| Formula | Symmetry | System | Method | Remark | Result | experiment |
|---|---|---|---|---|---|---|
| ZrSe3 | #11 | - | optB86b-vdW | - | mean atomic volume 23.8 Å3/atom | volume = 23.89 Å³/atom (diffraction) |
| ThCr2Si2-type Pd2SrSb2 | - | - | r2SCAN | - | E_form -0.82 eV per atom | - |
| β-UCdO4 | - | - | r2SCAN | - | shear modulus of elasticity 44 GPa; Young's modulus 120 GPa | - |
| anti-ThCr2Si2-type BiGd2O2 | - | face: (0 0 1) | r2SCAN | - | surface energy of the most stable (001) termination 0.94 J m⁻²; work function of the most stable (001) termination 4.73 eV | - |
| Re2O13S2 | #32 | - | r²SCAN+rVV10 | - | net magnetization 0.00 μB/atom | - |
| ZnCo2Si(110) surface | #225 | - | r2SCAN | on (110), next to Co | r2SCAN E_act for surface dissociation of H2O (gas-phase initial state) 0.58 eV; r2SCAN activation energy for dissociation of adsorbed H2O 0.91 eV; ETS for H2O dissociation in r2SCAN 0.583 eV; r²SCAN co-adsorption energy of adjacent H2O fragments -0.34 eV | - |
| Ga2TeS5 | #1 | - | r²SCAN+rVV10, without spin-orbit coupling, over all directions | - | electron band mass 0.80 m₀ | - |
| Ir3Rh7 | #12 | - | r2SCAN | - | K0 312 GPa | - |
| Ga2CuPdLa | #129 | - | PBEsol | - | mean atomic volume 18.6 Å3/atom | - |
| Pt5MgP | #123 | - | r2SCAN | - | theoretical electronic band gap 0.00 eV | - |
| Heusler CuAuZn2 | Fm-3m | (221) surface | r2SCAN | - | E_surf 1.16 J m⁻² | - |
| Sc2MgN | R-3m | - | r2SCAN | - | net magnetization 0.00 μB/atom | - |
| Tl2Hg5Te8 | I-4m2 | - | HSE06 | - | theoretical electronic band gap 0.28 eV | - |
| GaPt2Si2(10-10) surface | #194 | - | r2SCAN | - | E_surf 1.15 J m⁻² | - |
| ruarsite (RuAsS) | - | - | derived from a search for surface states (r²SCAN) | may differ on a face or cut of like energy | surface-to-bulk band gap ratio (semilocal DFT) 38 % | - |
| Cu2B2SeS3 | #5 | - | r2SCAN | - | net magnetization 0.00 μB/atom | - |
| Sn8Cd3Be4CuP16 | #82 | - | r2SCAN | - | E_form -0.19 eV per atom | - |
| GaCdBO4 | #82 | - | HSE06 | - | E_form -1.96 eV per atom | - |
| Zr3HfN2 | #38 | - | r2SCAN | - | E_form -1.37 eV per atom | - |
| La2S3 | #62 | - | r²SCAN+rVV10 | - | mean atomic volume 24.9 Å3/atom | volume = 25.78 Å³/atom (diffraction) |
| U2Al3Si | R-3m | - | r2SCAN | - | net magnetization 0.00 μB/atom | - |
| Cr4Sn3RuP8O32 | #8 | - | r²SCAN+U | the magnetic order is undecided | net magnetization 0.29 μB/atom | - |
| FeAcN2 | #152 | - | r²SCAN+rVV10 | - | site magnetic moment (max.) 2.97 μ_B; saturation magnetisation μ_0M_s 0.00 T; energy change from FM to the most stable non-FM ordering -687 meV per magnetic atom | - |
| inverse spinel Zn2SnO4 | Imma | - | DD-r²SCANH with spin-orbit coupling | - | DD-r2SCANH minimum direct gap minus fundamental gap 0.00 eV | - |
| GaInRh2 | #123 | - | PBEsol | - | mean atomic volume 14.8 Å3/atom | - |
| Co4Fe(310) surface | #87 | - | RPBE | - | RPBE molecular adsorption energy of N2 -0.14 eV | - |
| PbNi2 | #194 | - | r2SCAN | - | E_form 0.28 eV per atom | - |
| RuTa11Si24(130) surface | #5 | - | PBEsol | - | E_surf 2.42 J m⁻² | - |
| Ni2Ta9S6 | P-62m | (10-10) surface, no spin | r2SCAN | - | work function φ 4.21 eV | - |
| melilite-type Be2Dy2GeO7 | - | - | r2SCAN | - | mean atomic volume 10.9 Å3/atom | volume = 11.06 Å³/atom (diffraction) |
| Ga15Cu32Sc16As | #229 | - | PBEsol | - | density 7.09 g/cm³; E_compound − E_competing phases 30 meV atom⁻¹; N(EF) 0.34 per eV per atom | - |
| CaP | #189 | - | a search for surface states (r²SCAN) | - | theoretical energy depth to which empty surface states extend into the bandgap 0.00 eV; theoretical extension of filled surface states into the gap from the valence band edge 0.04 eV; theoretical combined extension of occupied and unoccupied surface states into the gap 0.04 eV | - |